Calculated properties

orthorhombic Sr₃TaN₃ (No. 63) | r²SCAN | volume per atom: 20.2 Å³/atom
cubic MnCo₂Zn (No. 225) | r²SCAN | volume per atom: 11.8 Å³/atom
tI16-B₂CO | r²SCAN | volume per atom: 6.4 Å³/atom
trigonal CaAg₂C₂O₆ (No. 147) | rev-vdW-DF2 | volume per atom: 13.4 Å³/atom
In2Te (Fmm2) | CHGNet 0.3.0 (machine-learned potential) (remark: doubtful: it relaxed to a cell whose proportions differ from the given one's by over 8%) | volume per atom: 33.6 Å³/atom
monoclinic Zr₂CoSi₂ (No. 12), under uniaxial strain of +1.5% in the [001] direction | SevenNet-0 (machine-learned potential) | volume per atom: 16.2 Å³/atom
rhombohedral Bi₃SbSeTe₅ (No. 160), at a pressure of 1 GPa | rev-vdW-DF2 | volume per atom: 32.3 Å³/atom
tetragonal KLiCrO₄ (No. 82) | HSE06 | volume per atom: 17.7 Å³/atom [expt.: KLiCrO4 (Pna21): volume = 15.01 Å³/atom (diffraction)]